First-principles data

Compound & Symmetry & System & Theory & Remark & Result & lab value \\
\hline
HfZrTi$_{2}$O$_{8}$ & Imm2, orthorhombic & - & PBEsol & doubtful: it includes the strain energy of another functional's geometry & formation energy -3.31 eV per atom & - \\
BaZnF4 & R-3m & - & SevenNet-0 (machine-learned potential) & doubtful: the cell is unstable against strain in DFT & elastic constant C11 47.14 GPa; elastic constant C12 90.74 GPa; elastic constant C13 49.98 GPa; elastic constant C33 69.69 GPa; elastic constant C44 32.48 GPa & - \\
ordered Sn$_{0.5}$Si$_{0.5}$O$_{2}$ & P2, monoclinic & -2% uniaxial deformation along [010] & PBEsol+D3 & - & calculated smallest direct gap 2.091 eV & - \\
FeCo2NiB4 & Pm & - & LDA & - & formation energy -0.47 eV per atom & - \\
Ba$_{3}$HfPb$_{2}$O$_{9}$ & Amm2, orthorhombic & - & revPBE & - & calculated band gap 0.41 eV & - \\
CdZnSSe & Pmm2, orthorhombic & +2.4% uniaxial deformation along [010] & r²SCAN & - & hole mass (harmonic mean over directions) 0.328 m_e & - \\
InGaAl2N4 & I-4 & at 10 GPa & GW (G0W0 from PBE) & - & calculated band gap 3.65 eV & - \\
InGa$_{3}$Al$_{2}$N$_{6}$ & P$\bar{4}$m2, tetragonal & +3% biaxial strain in (001), no Poisson relaxation & MACE-MPA-0 (machine-learned potential) & - & energy relative to the unstrained cell 22.77 meV/atom; mean in-plane stress, positive in tension 9.653 GPa & - \\
LaMnSi$_{2}$ & Cmcm, orthorhombic & +2.4% (100) biaxial strain & PBE & - & volume 19.1 Å³ per atom & unstrained LaMnSi2 (Cmcm): volume 18.86 Å³/atom (293 K, diffraction) \\
MnFeCo$_{3}$Ni$_{3}$ & P$\bar{4}$m2, tetragonal & - & PBE & - & net magnetic moment 1.48 μB per atom & - \\
WC-type MoN & P-6m2 & - & PBE+D2 & - & density of states within about 0.2 eV of the Fermi level 0.535 states/eV per atom; mean Fermi velocity 6.366 10⁵ m/s; energy relative to the P63mc structure 110.0 meV/atom & - \\
Ba2PbHf3O9 & P4/mmm & at 4 GPa & MACE-MPA-0 (machine-learned potential) & - & volume 14.4 Å³ per atom & - \\